Simulation summary

[DFT-r2SCAN] LiNaO(001) surface (#129): E_vac − E_VBM = 2.60 eV
[r2SCAN+rVV10] ZnEu2Li (#123): magnetic moment = 0.00 μB per atom
[G0W0@r2SCAN] antifluorite dimagnesium carbide: calculated direct–fundamental quasiparticle gap difference (G₀W₀, electron–hole interaction neglected) = 0.85 eV
[DFT-r2SCAN] AlCo2Fe2 (#139): crystallographic density D_x = 7.44 g/cm3, energy relative to competing phases = 21 meV/atom, cohesive energy (E_coh) = 4.78 eV atom⁻¹, total DOS at the Fermi energy = 0.33 per eV per atom
[a hybrid's calculation of manganese's light (HSE06 ΔSCF on r2SCAN+U's structure, scaled to measurement)] α-cadmium sulfate (#31): photon energy of Mn(II) emission = 2.254 eV
[band alignment in G0W0 (on r2SCAN's bands)] Ca4Bi2O (I4/mmm), (001) surface: IP (G0W0) = 4.59 eV, E_vac − E_CBM (G_0W_0) = 2.61 eV, G0W0 valence band offset (hole barrier) from GaAs at the most stable surface = -1.14 eV, limiting band-offset barrier for carriers from GaAs (G₀W₀) = -1.14 eV, conduction-band discontinuity ΔE_C with respect to GaAs (one-shot GW, lowest-energy surface) = 1.55 eV
[r2SCAN+rVV10] AuCd3Hg8Te8S4 (#8): shear modulus = 10 GPa, elastic modulus (E) = 28 GPa
[DFT-r2SCAN] Co6GeSi (P4/mmm), dilute Mn solute: Mn solute misfit volume ΔV = 3.6 Å^3
[r2SCAN+rVV10] RuFe3Sc2 (#194): maximum on-site magnetic moment = 2.63 μB, μ_0M_s = 0.81 T, magnitude of the spin polarization at the Fermi level = 18 %, energetic preference for ferromagnetism over the lowest-lying alternative ordering = 35 meV per magnetic atom
[DFT-r2SCAN] κ-CoW4Hf9(0001) surface, no spin: workfunction = 3.16 eV
[band alignment in G0W0 (on r2SCAN's bands)] 2H-molybdenum diselenide(0001) surface: IP (G0W0) = 5.63 eV, E_vac − E_CBM (G_0W_0) = 4.34 eV, G0W0 driving force for photocatalytic hydrogen evolution at pH 7 = -0.31 eV, OER overpotential χ(O₂) supplied by the G₀W₀ valence band edge at pH 7 = 0.37 eV, limiting driving force for water splitting at pH 7 on the most stable surface (G0W0) = -0.31 eV
[r2SCAN+rVV10] VTi (#11): formation enthalpy = 0.04 eV atom⁻¹